Calculated properties

Compound & Symmetry & Case & Functional & Remark & Result & experimental value \\
\hline
zircon-type TaBO4 & - & temperature: 300 & Boltzmann equation in r2SCAN & - & mean lattice thermal conductivity at 300 K by the Boltzmann equation in r2SCAN 46.20 W/(m K); lattice thermal conductivity in r2SCAN at 300 K in the worst direction 43.2 W/(m K); ratio of the best direction's lattice thermal conductivity to the worst's at 300 K by the Boltzmann equation in r2SCAN 1.21; mean width of the phonons, as a share of their frequency, at 300 K by the Boltzmann equation in r2SCAN 0.65 %; share of the lattice thermal conductivity that is tunnelling between modes at 300 K by the Boltzmann equation in r2SCAN 0.98 % & - \\
TiTaB2 & Pmmm & - & DFT (r2SCAN) & - & magnetic moment 0.00 μB per atom & - \\
ThReCo & Imma & - & DFT (r2SCAN) & - & density 14.40 g/cm³; energy above competing phases 49 meV/atom; cohesive energy 6.14 eV/atom; states at Fermi level 0.70 per eV per atom & - \\
K3As4OBr2Cl4F7 & P1 & gap: HSE06, wavelength: 589, thickness: 500 & r2SCAN with independent particles and HSE06's gap & - & spread of the onset of absorption between polarisations 0.22 eV; absorption coefficient at 589 nm 0.00 per μm; limiting solar efficiency of a film 500 nm thick 0.0 %; electronic permittivity by independent particles 2.69; Abbe number 23.8 & - \\
Ho2Te3 & Fddd & - & r2SCAN+rVV10 & - & formation energy -1.66 eV per atom & - \\
Cu(BF4)F & P21/c & - & r2SCAN+U+rVV10 & - & magnetic moment 0.00 μB per atom & - \\
CaAl9Bi2Sb7Te & R3m & - & hybrid DFT (HSE06) & - & calculated band gap 0.79 eV & - \\
Bi3Sb6Te & R3m & - & r2SCAN+rVV10 & - & magnetic moment 0.00 μB per atom & - \\
ordered Mg0.5Hg0.5SiAs2 & I-4 & - & r2SCAN+rVV10 & - & bulk modulus 69 GPa & - \\
Mg5Ga6O14 & P-1 & - & DFT (r2SCAN) & - & formation energy -2.45 eV per atom & - \\
Cs2CdSiO4 & C222_1 & - & r2SCAN+rVV10 & - & density 5.51 g/cm³; energy above competing phases -8 meV/atom; cohesive energy 4.64 eV/atom & - \\
ordered Na0.125Li0.875Mg0.5Cd0.5Bi & Cm & - & r2SCAN+rVV10 & - & bulk modulus 36 GPa & - \\
AlB2-type HfB2(10-12) & - & - & DFT (r2SCAN) & - & surface energy 3.64 J/m² & - \\
SnSbAs & P4/nmm & - & r2SCAN+rVV10 & - & formation energy 0.01 eV per atom & - \\
Ir2Pt & Pnma & - & hybrid DFT (HSE06) & - & formation energy 0.12 eV per atom & - \\
NaW3O8 & Amm2 & - & r2SCAN, from the optical spectrum & - & plasma energy of the free electrons 4.99 eV & - \\
TaW8 & I4/mmm & - & DFT (r2SCAN) & - & shear modulus 149 GPa; Young's modulus 384 GPa & - \\
Sc2RhN & I4mm & - & DFT (r2SCAN) & - & formation energy -1.53 eV per atom & - \\
thortveitite (Sc2Si2O7) & - & temperature: 300 & DFT (r2SCAN) & - & lattice thermal conductivity in its best direction at 300 K by the Boltzmann equation in r2SCAN 10.90 W/(m K); mean lattice thermal conductivity with one isotope of each element at 300 K by the Boltzmann equation in r2SCAN 10.08 W/(m K); share of the heat-carrying phonons' scattering that is by four-phonon collisions at 300 K by the Boltzmann equation in r2SCAN 12.7 %; free path beyond which half of the heat is carried at 300 K by the Boltzmann equation in r2SCAN 45.7 nm; lattice thermal conductivity along a at 300 K by the Boltzmann equation in r2SCAN 9.95 W/(m K); lattice thermal conductivity along b at 300 K by the Boltzmann equation in r2SCAN 9.35 W/(m K) & thermal conductivity 9.3 W/(m K) (polycrystal, 295 K, steady-state thermoreflectance) \\
Pt2TiO6 & C2/m & - & r2SCAN+U & - & calculated least direct gap 1.06 eV & - \\
Be3SiAs2Se2 & P-4m2 & (100) surface & DFT (r2SCAN) & may be polar & surface energy 0.85 J/m² & - \\
CrMo8O27 & Ama2 & - & r2SCAN+U & - & volume 12.9 Å³ per atom & - \\
Ni2Ir & Cmcm & - & r2SCAN, from the optical spectrum & - & plasma energy of the free electrons 3.83 eV & - \\
NiS & P213 & (110) surface, no spin & DFT-PBEsol & - & surface energy 0.55 J/m² & - \\